Simulation summary

Compound; Space group; System; Method; Remark; Result; measured
ordered AgSn0.5Si0.5Te2; Fmm2; holes; HSE06 with spin–orbit coupling; -; "900 K Seebeck coefficient when doped to 1e+18 carriers per cubic centimeter 288 μV/K; 900 K Seebeck coefficient when doped to 1e+19 carriers per cubic centimeter 461 μV/K; 900 K Seebeck coefficient when doped to 1e+20 carriers per cubic centimeter 277 μV/K; 900 K Seebeck coefficient when doped to 1e+21 carriers per cubic centimeter 112 μV/K"; -
L12 Ni3Sn; -; -; DFT (r2SCAN); -; maximum phonon energy 34 meV; -
ZnPtO3; R-3; holes; HSE06 with spin–orbit coupling; -; "300 K Seebeck coefficient when doped to 1e+18 carriers per cubic centimeter 725 μV/K; 300 K Seebeck coefficient when doped to 1e+19 carriers per cubic centimeter 527 μV/K; 300 K Seebeck coefficient when doped to 1e+20 carriers per cubic centimeter 330 μV/K; 300 K Seebeck coefficient when doped to 1e+21 carriers per cubic centimeter 146 μV/K"; -
W2NiB2; Immm; -; DFT (r2SCAN); -; phonon energy at which the cumulative resistivity at 77 K reaches 50% of its total 19 meV; -
wurtzite boron monophosphide; -; -; DFT (r2SCAN); without LO-TO splitting; maximum zone-center phonon frequency (no LO-TO splitting) 815 cm⁻¹; BP (zinc blende, F-43m): highest zone-centre phonon 794 cm⁻¹ (300 K, Raman scattering)
Ba4YCuW2O12; P4/mmm; electrons; r2SCAN with spin–orbit coupling; The undoped crystal's own electrons and holes change the coefficient by 10 μV/K or more up to 10¹⁹ per cm³ at 300 K, up to 10²⁰ at 600 K and up to 10²⁰ at 900 K, and the second set's often at heavier doping and lower temperature too. Those values hang on the gap, and on giving electrons and holes the same relaxation time. r2SCAN usually makes a gap too narrow. HSE06 gives these bands a gap of 1.37 eV; "600 K Seebeck coefficient when doped to 1e+18 carriers per cubic centimeter -59 μV/K; 600 K Seebeck coefficient when doped to 1e+19 carriers per cubic centimeter -67 μV/K; 600 K Seebeck coefficient when doped to 1e+20 carriers per cubic centimeter -113 μV/K; 600 K Seebeck coefficient when doped to 1e+21 carriers per cubic centimeter -35 μV/K"; -
LaCuO3; Ama2; at 300 K; DFT (r2SCAN); -; "κ_L,a 13 W/m·K; b-direction phonon thermal conductivity k_ph 8.8 W/m·K; lattice thermal conductivity along the c axis 8.0 W/m·K"; -
boron nitride; F-43m; -; DFT (r2SCAN); -; "electron Fröhlich coupling constant 0.469; polaron binding energy for electrons 76 meV; electron-polaron mass m_pol 0.42 m_0; Fröhlich polaron coupling constant for holes 0.645; E_bind of the hole polaron 105 meV; effective mass of the hole polaron 0.83 m_0"; -